Compound  Space group  Theory  κ$_{lat}$ at 300 K from Slack's equation [W/mK]  observed
ordered Ge$_{0.25}$Si$_{0.75}$  No. 122  Slack's formula on r2SCAN's elastic constants  28.1  Ge0.25Si0.75 (alloy, amorphous): thermal conductivity = 0.76 W/(m K) (298 K, sputtered film, out-of-plane)
Cs2PbGe  P-42c  Slack's formula on r2SCAN's elastic constants  0.1  -
PtSiS  No. 29  Slack's formula on r2SCAN's elastic constants  13.8  -
AgBiS$_2$  No. 15  Slack's formula on r2SCAN's elastic constants  0.6  AgBiS2 (alloy, Fm-3m): thermal conductivity = 0.68 W/(m K) (298 K, less the electrons' part)
Al$_2$Ge$_2$O$_7$  No. 10  Slack's formula on r2SCAN's elastic constants  9.2  -
ordered CdSe$_{0.5}$S$_{0.5}$  No. 115  Slack's formula on r2SCAN's elastic constants  1.4  -
Na$_2$AgCu$_3$O$_6$  No. 12  Slack's formula on r2SCAN+U's elastic constants  1.4  -